First-principles data

Calculations on ZnGeN2 (P-6m2) (on the lattice of ZnSiN2) with PBE+D3(BJ) yield an average DOS within approximately ±0.2 eV of the Fermi level of 0.376 states/eV per atom and an average Fermi velocity of 3.260 10⁵ m/s.

Calculations on B2 NiMn ((001) biaxial strain, ε = -1%) with MEAM (force field) (remark: without LO-TO splitting) yield a highest Γ-point phonon frequency of 308 cm⁻¹.

With AM05, we obtain for wurtzite CdS an average volume per atom of 25.1 Å³ per atom. Measurements on CdS (P63mc) find a volume of 25.12 Å³/atom (diffraction).

Calculations on FeCoNi (P3m1, trigonal) with PBEsol yield an average volume per atom of 10.6 Å³ per atom.